DFT (PBEsol) predicts that alpha′-FeCo has an elastic constant C12 of 177.8 GPa, an elastic constant C44 of 143.7 GPa, a largest spin moment on one atom of 2.714 μB, a Poisson's ratio (Hill average) of 0.301, a longitudinal speed of sound in a polycrystal of 6.318 km/s and a transverse speed of sound in a polycrystal of 3.370 km/s. In the lab, FeCo (Pm-3m) shows an ordered moment of 2.9 μB (for Fe, ordered alloy, neutron diffraction and magnetometer). DFT (PBE) predicts that Co [Fm-3m] has an elastic constant C12 of 175.8 GPa, an elastic constant C44 of 145.8 GPa, a largest spin moment on one atom of 1.639 μB, a Poisson's ratio (Hill average) of 0.296, a longitudinal speed of sound in a polycrystal of 6.237 km/s and a transverse speed of sound in a polycrystal of 3.357 km/s. When it is measured, the C12 is 160 GPa (298 K), the C44 is 92 GPa (298 K) and the Poisson's ratio is 0.337 (β (fcc), 298 K). When Co (P63/mmc) is measured, the longitudinal speed of sound is 5.73 km/s (polycrystal) and the transverse speed of sound is 3.04 km/s. When Co (cubic close-packed (fcc), nanocrystalline, Fm-3m) is measured, the ordered moment is 1.8 μB (film, 21.6 nm, for Co, 300 K, SQUID magnetometry). DFT (PBEsol) predicts that NiFeSb [F-43m, #216] (remark: not the ground state) has an elastic constant C12 of 115.1 GPa, an elastic constant C44 of 34.70 GPa, a largest spin moment on one atom of 2.848 μB, a Poisson's ratio (Hill average) of 0.399, a longitudinal speed of sound in a polycrystal of 4.494 km/s and a transverse speed of sound in a polycrystal of 1.843 km/s. DFT (PBEsol) predicts that L21 Ru2FeSn has an elastic constant C12 of 176.4 GPa, an elastic constant C44 of 117.6 GPa, a largest spin moment on one atom of 3.106 μB, a Poisson's ratio (Hill average) of 0.312, a longitudinal speed of sound in a polycrystal of 5.727 km/s and a transverse speed of sound in a polycrystal of 2.994 km/s. In experiments on it, the ordered moment is 3.16 μB (for Fe, 15 K, neutron powder diffraction). r2SCAN meta-GGA predicts that Ni has an elastic constant C12 of 174.2 GPa, an elastic constant C44 of 150.0 GPa, a largest spin moment on one atom of 0.787 μB, a Poisson's ratio (Hill average) of 0.286, a longitudinal speed of sound in a polycrystal of 6.300 km/s and a transverse speed of sound in a polycrystal of 3.450 km/s. Experiment gives it a C12 of 147.3 GPa (fcc), a C44 of 124 GPa (cubic, single crystal, 298 K, adiabatic), an ordered moment of 0.62 μB (for Ni, neutron scattering), a Poisson's ratio of 0.31 (293 K), a longitudinal speed of sound of 5600 m/s (298 K) and a transverse speed of sound of 3.13 km/s (polycrystal). DFT (PBE) predicts that L12 FePd3 has an elastic constant C12 of 141.0 GPa, an elastic constant C44 of 91.39 GPa, a largest spin moment on one atom of 3.293 μB, a Poisson's ratio (Hill average) of 0.326, a longitudinal speed of sound in a polycrystal of 4.927 km/s and a transverse speed of sound in a polycrystal of 2.505 km/s. Measurements on FePd3 (Pm-3m) find a C44 of 90 GPa (L12 ordered (Cu3Au type), 80 K) and an ordered moment of 2.7 μB (Cu3Au type, for Fe). DFT (PBE) gives bcc Fe [Im-3m, #229] an elastic constant C12 of 145.5 GPa, an elastic constant C44 of 99.73 GPa, a largest spin moment on one atom of 2.167 μB, a Poisson's ratio (Hill average) of 0.306, a longitudinal speed of sound in a polycrystal of 6.080 km/s and a transverse speed of sound in a polycrystal of 3.216 km/s. When Fe (Im-3m) is measured, the C12 is 141 GPa (α, bcc, single crystal, 298 K), the C44 is 116 GPa (bcc, 250 K), the ordered moment is 2.22 μB (bcc, for Fe, polarised neutron diffraction), the Poisson's ratio is 0.293 (293 K, soft), the longitudinal speed of sound is 5960 m/s and the transverse speed of sound is 3240 m/s (298 K, Armco iron). r2SCAN meta-GGA gives VFe2Sn [Fm-3m] (remark: not the ground state; doubtful) an elastic constant C12 of 133.1 GPa, an elastic constant C44 of 60.22 GPa, a largest spin moment on one atom of 2.459 μB and a Poisson's ratio (Hill average) of 0.429. DFT (PBEsol) predicts that spinel Sn3N4 [Fd-3m, #227] (remark: doubtful) has an elastic constant C12 of 133.1 GPa, a Poisson's ratio (Hill average) of 0.265 and a longitudinal speed of sound in a polycrystal of 6.448 km/s. DFT (PBE) predicts that Heusler MnCo2Si has an elastic constant C12 of 171.8 GPa, an elastic constant C44 of 144.4 GPa, a largest spin moment on one atom of 2.986 μB, a Poisson's ratio (Hill average) of 0.286, a longitudinal speed of sound in a polycrystal of 6.995 km/s and a transverse speed of sound in a polycrystal of 3.827 km/s. Experiment gives MnCo2Si (Fm-3m) an ordered moment of 3.57 μB (Heusler, for Mn). DFT (PBE) predicts that fcc CrH2 (remark: not the ground state) has an elastic constant C12 of 104.3 GPa, an elastic constant C44 of 100.9 GPa, a largest spin moment on one atom of 0.848 μB, a Poisson's ratio (Hill average) of 0.254, a longitudinal speed of sound in a polycrystal of 7.701 km/s and a transverse speed of sound in a polycrystal of 4.421 km/s. DFT-LDA gives MnCo [Pm-3m] an elastic constant C12 of 196.3 GPa, an elastic constant C44 of 152.9 GPa, a largest spin moment on one atom of 2.500 μB, a Poisson's ratio (Hill average) of 0.298, a longitudinal speed of sound in a polycrystal of 6.731 km/s and a transverse speed of sound in a polycrystal of 3.612 km/s. r2SCAN meta-GGA gives Heusler Co2MnGa [Fm-3m] an elastic constant C12 of 151.5 GPa, an elastic constant C44 of 157.6 GPa, a largest spin moment on one atom of 2.949 μB, a Poisson's ratio (Hill average) of 0.270, a longitudinal speed of sound in a polycrystal of 6.046 km/s and a transverse speed of sound in a polycrystal of 3.395 km/s. As measured, Co2MnGa (Fm-3m) has an ordered moment of 3 μB (L21, for Mn). DFT (PBEsol) predicts that Al (remark: doubtful) has an elastic constant C12 of 64.28 GPa and a Poisson's ratio (Hill average) of 0.325. Experiment gives it a C12 of 61 GPa (single crystal, 300 K) and a Poisson's ratio of 0.33 (cast). DFT (PBE) gives L12 Ni3Fe [Pm-3m] an elastic constant C12 of 157.0 GPa, an elastic constant C44 of 132.3 GPa, a largest spin moment on one atom of 2.885 μB, a Poisson's ratio (Hill average) of 0.288, a longitudinal speed of sound in a polycrystal of 6.173 km/s and a transverse speed of sound in a polycrystal of 3.366 km/s. Experiment gives it a C12 of 148 GPa (298 K), a C44 of 124 GPa (298 K) and an ordered moment of 2.97 μB (for Fe, neutron diffraction). DFT (PBEsol) gives NiO [F-43m] (on the lattice of ZnO) an elastic constant C12 of 87.08 GPa, an elastic constant C44 of 46.05 GPa and a largest spin moment on one atom of 1.505 μB. In experiments on unstrained NiO (rock salt, Fm-3m), the ordered moment is 1.8 μB (for Ni, approximate). DFT (PBEsol) gives CoAgAl2 [P4/mmm] an elastic constant C12 of 82.39 GPa, an elastic constant C13 of 115.9 GPa, an elastic constant C33 of 148.6 GPa, an elastic constant C44 of 76.09 GPa, a largest spin moment on one atom of 0.530 μB and a Poisson's ratio (Hill average) of 0.306. r2SCAN meta-GGA predicts that VFe [Pm-3m] (remark: doubtful) has an elastic constant C12 of 48.87 GPa, an elastic constant C44 of 101.2 GPa, a largest spin moment on one atom of 2.367 μB, a Poisson's ratio (Hill average) of 0.162, a longitudinal speed of sound in a polycrystal of 5.954 km/s and a transverse speed of sound in a polycrystal of 3.781 km/s. Experiment gives it an ordered moment of 1.14 μB (CsCl type, ordered, for Fe, approximate, derived from sublattice moments of 80% ordered sample). r2SCAN meta-GGA predicts that L12 Fe3Ga has an elastic constant C12 of 160.5 GPa, an elastic constant C44 of 129.2 GPa, a largest spin moment on one atom of 2.552 μB and a Poisson's ratio (Hill average) of 0.342. Experimentally, Fe3Ga (Fm-3m) has an ordered moment of 1.5 μB (for Fe, 298 K, site A). DFT (PBE) predicts that isoferroplatinum (Pt3Fe) (remark: not the ground state) has an elastic constant C12 of 186.6 GPa, an elastic constant C44 of 99.47 GPa, a largest spin moment on one atom of 3.259 μB, a Poisson's ratio (Hill average) of 0.340, a longitudinal speed of sound in a polycrystal of 4.326 km/s and a transverse speed of sound in a polycrystal of 2.128 km/s. When it is measured, the ordered moment is 3.3 μB (Cu3Au type, for Fe, atomically ordered, neutron diffraction). DFT (PBEsol) predicts that B2 TiZn [Pm-3m, #221] has an elastic constant C12 of 120.8 GPa and an elastic constant C44 of 109.1 GPa. DFT (PBEsol) predicts that VHf [Pm-3m, #221] (remark: not the ground state) has an elastic constant C12 of 91.72 GPa, an elastic constant C44 of 29.39 GPa, a largest spin moment on one atom of 1.359 μB, a Poisson's ratio (Hill average) of 0.389, a longitudinal speed of sound in a polycrystal of 3.554 km/s and a transverse speed of sound in a polycrystal of 1.517 km/s. DFT (PBEsol) gives Mn [Im-3m, #229] (remark: not the ground state) an elastic constant C12 of 253.4 GPa, an elastic constant C44 of 149.1 GPa, a largest spin moment on one atom of 0.793 μB and a Poisson's ratio (Hill average) of 0.390. Experimentally, Mn (cubic) has a Poisson's ratio of 0.24. Experimentally, Mn (α-Mn, I-43m) has an ordered moment of 1.9 μB (for Mn, first of four inequivalent moments). r2SCAN meta-GGA gives full-Heusler Co2CrGa an elastic constant C12 of 187.7 GPa, an elastic constant C44 of 161.1 GPa, a largest spin moment on one atom of 1.654 μB and a Poisson's ratio (Hill average) of 0.310.